HSE06 run on delafossite CuGaO2 finished: wavenumber of the most intense infrared band (HSE06) = 379 cm^-1, integrated molar absorption coefficient of the strongest IR line at the HSE06 level = 1386 km/mol per formula unit, HSE06 total integrated infrared absorption intensity per unit volume = 47.58 km/mol per Å³, HSE06-calculated ratio of the strongest infrared line's strength to the summed strength of all lines = 66 %, highest Γ-point phonon frequency without LO–TO splitting (HSE06) = 729 cm^-1 [measured: highest zone-centre phonon = 729 cm⁻¹ (rhombohedral delafossite, Raman spectroscopy)]